PBEsol gives gallium(III) phosphate (space group I-4, tetragonal) (on the lattice of AlPO4) an ε_s of 4.6. In the lab, unstrained GaPO4 (P3121) shows a static permittivity of 6.6 (single crystal, along c, 293 K, dielectric measurement at 50 kHz).

PBE predicts that Sr2TiSnO6 (space group I4/m, tetragonal) has an ε_s of 35.5.